First-principles data

sX-LDA gives ThNF (R-3m) a calculated minimum vertical band gap of 2.906 eV. Experimentally, ThNF (R-3m) has a band gap of 3.0 eV (approximate experimental value). HSE06 hybrid DFT predicts that tetragonal B4CO4 (I-4) has a calculated minimum vertical band gap of 7.359 eV.